1. Cu2Pd3O5 (Cccm): r²SCAN+U theoretical energy band gap 0.92 eV
2. Pt2HfO6 (C2/m): DFT-HSE06 theoretical energy band gap 3.26 eV
3. (NH4)2K10NaZn6RhF28 (#1): r²SCAN+rVV10 theoretical energy band gap 2.63 eV
4. PoO2 (Pa-3): DFT-r2SCAN theoretical energy band gap 2.31 eV
5. BaBi3O4SeI (#129): DFT-r2SCAN theoretical energy band gap 0.61 eV
6. RaTaNbSe4 (Pbcm): DFT-HSE06 theoretical energy band gap 0.82 eV
7. RbBrCl2 (#194): HSE06+D3 theoretical energy band gap 3.60 eV
8. T′-La2PdO4 (#139): DFT-r2SCAN theoretical energy band gap 0.00 eV
9. HfO2 (#7): PBE0 theoretical energy band gap 6.69 eV; vs lab value: HfO2 (phase not stated): band gap = 5.5 eV (approximate)
10. V2MoO8 (#35): DFT-HSE06 theoretical energy band gap 2.12 eV
11. KTlGa2Te3 (#10): DD-r²SCANH with spin-orbit coupling theoretical energy band gap 1.59 eV
12. Zn2GaO2N (#36): DFT-HSE06 theoretical energy band gap 2.61 eV
13. W3B2C (Cmcm): r²SCAN+D4 theoretical energy band gap 0.00 eV
14. SiC4 (#224): DFT-r2SCAN theoretical energy band gap 3.85 eV
15. RhIrSe3 (R3c): DFT-HSE06 theoretical energy band gap 0.58 eV
16. Sc3CuO (#221): DFT-PBEsol theoretical energy band gap 0.00 eV
17. Mo4SiO8 (#216): DFT-HSE06 theoretical energy band gap 1.75 eV
18. chalcopyrite InGaP2 (#122): DFT-HSE06 theoretical energy band gap 2.04 eV; vs lab value: InGaP2 (alloy, F-43m): band gap = 1.9 eV (295 K)
19. Li2TiS3 (#2): DFT-HSE06 theoretical energy band gap 1.66 eV
20. Au3Sn2Si3P6 (I-43m): r²SCAN+rVV10 theoretical energy band gap 0.17 eV
21. TlCuCd2Sb2S6 (#121): DFT-r2SCAN theoretical energy band gap 1.40 eV
22. SrTh2GeNb2O12 (#15): DFT-r2SCAN theoretical energy band gap 4.28 eV
23. LiSc(OCN)2(OH)2 (#8): DFT-HSE06 theoretical energy band gap 5.55 eV
24. Tl2La2Ag4ThTe8 (#12): DFT-HSE06 theoretical energy band gap 1.87 eV